[r²SCAN] Pr5Si4 (P41212, tetragonal), (111) face: specific surface energy = 1.07 J m-2
[r²SCAN] Nb4O5 (P42/nmc, tetragonal): shear modulus = 127 GPa, Young's modulus (Y) = 325 GPa
[r2SCAN+rVV10] Ba3S8V2 (R-3m, rhombohedral): shear modulus = 19 GPa, Young's modulus (Y) = 51 GPa
[r²SCAN] AlC4Ti8 (I4/m, tetragonal): degree of elongation of the equilibrium particle shape = 1.15, Wulff shape flatness = 1, area fraction of the dominant facet family in the Wulff shape = 28 %, Wulff-averaged surface energy = 2.368 J m-2, formation energy at a particle size of 5 nm = -0.495 eV atom⁻¹, degree of sphericity of the equilibrium crystal habit = 0.95
[HSE] LaVN3 (P1): calculated bandgap = 1.62 eV
[r²SCAN] AgAl7O48Y24 (Cm, monoclinic): E_form = -3.62 eV atom⁻¹
[HSE] KAsSe2 (Cc): calculated bandgap = 2.35 eV
[RPBE] CdNa2Sn (P63/mmc, hexagonal), (0001) face: ΔE_ads of undissociated N2 at the RPBE level = -0.09 eV
[a Pourbaix diagram (r2SCAN, with tabulated energies of ions and oxides)] Ca2P2S6 (P21/c, monoclinic), pH: 7: energy above the Pourbaix hull at pH = 7 and E = 0 V = 0.70 eV atom⁻¹, fraction of non-O, non-H atoms dissolved or released as gas at pH 7 and 0 V = 100 %, volume of oxygen-bearing solid decomposition products relative to the original volume at 0 V and pH 7 = 0.0
[r²SCAN] Ag8PdGa7O16 (C2/m): E_form = -1.29 eV atom⁻¹
[G₀W₀@r2SCAN] O16Sr2Zr7 (R-3, rhombohedral), start: r²SCAN: G0W0-corrected r2SCAN minimum direct band gap = 6.27 eV, Eg,dir − Eg (G0W0 on r2SCAN) = 0.14 eV
[r²SCAN] MoNb3 (Pm-3n, cubic): E_form = 0.06 eV atom⁻¹
[r2SCAN+U] strontium cobalt tungstate (Sr2CoWO6) (C2/m, monoclinic): net magnetization = 0.00 μ_B/atom
[r²SCAN] N3PSi (Cc, monoclinic): calculated bandgap = 4.49 eV
[r2SCAN+rVV10] Bi3O7Ta (C2221, orthorhombic), (110) face (remark: about 0.5 eV more on a face of like energy): depth of the conduction band minimum below the vacuum level in semilocal DFT = 2.37 eV, ionization potential (semilocal DFT) = 5.08 eV
[HSE] CaAs2P (P-1): calculated min. direct gap = 0.17 eV, calculated E_gap with SO coupling = 0.17 eV
[r²SCAN] Br2Li4O (I4/mmm, tetragonal): incompressibility = 34 GPa
[HSE] Mg4ZnAl3Cr4S16 (P2/m): crystallographic density Dx = 3.03 g cm⁻³, decomposition energy ΔEd (compound minus competing phases) = 76 meV per atom
[HSEsol] Hf15O32V (Cm, monoclinic): average volume per atom = 9.6 A^3/atom
[r2SCANh] Mg32Si15B (Im-3m): calculated bandgap = 0.00 eV
[r²SCAN] fcc cobalt: E_form = 0.00 eV atom⁻¹ [observed: formation enthalpy = 0.11 kcal/mol (face-centered cubic, 298 K, relative to hexagonal Co)]
[r²SCAN] Ga2ZnZr2 (P4/mbm, tetragonal): average volume per atom = 18.1 A^3/atom
[r²SCAN] DyFe4Y (F-43m, cubic) (remark: 4f moments left out): net magnetization = 1.25 μ_B/atom
[r2SCAN+rVV10] BiCuSe2 (Pnma), (013) surface: specific surface energy = 0.43 J m-2